DFT results

Formula & Space group & Case & observed & Method & Theoretical band gap [eV] \\
\hline
RbIBr & Cm & - & - & HISS & 2.11 \\
Y2OsPt3Si4 & P-4m2 & -1.2% biaxial strain in the (001) plane & - & r²SCAN-L & 0.00 \\
Pt5Pd & P4/mmm & - & - & HISS & 0.00 \\
Sc2CF2 & R-3m & +2.25% shear strain between [11-20] and [0001] & - & rev-vdW-DF2 & 0.95 \\
bismuth telluride & Fdd2 & +2% biaxial strain in the (100) plane & unstrained Bi2Te3 (phase not stated): band gap 0.15 eV (approximate value) & HSE12 & 0.81 \\
C6H8B2O4 & P-1 & - & - & r²SCAN+D3(BJ) & 3.41 \\
MgBeMn2Te4 & Cm & +3% uniaxial strain along [010] & - & PBEsol+DMFT & 1.55 \\
Hg2GeTe4 & I-4 & -1% biaxial strain in the (100) plane & unstrained Hg2GeTe4 (I-4): band gap 0.4 eV (polycrystal, Goldsmid-Sharp estimate from the measured Seebeck maximum) & HSE06 & 0.80 \\
Sn5TeSe4 & C2/m & at 3 GPa & SnSe0.8Te0.2 (alloy, Pnma) at ambient pressure: optical gap 0.6 eV (298 K, Te content approximately 20%, near solubility limit) & SOGGA & 0.00 \\
Fe3CoPdNi & P3m1 & - & - & WC & 0.00 \\
ScMo2AlIn3 & Cmmm & Cmmm order with 50% unlike pairs & - & r²SCAN+D3(BJ) & 0.00 \\
Ag2InGaGeO6 & C2 & - & - & PBEsol & 0.71 \\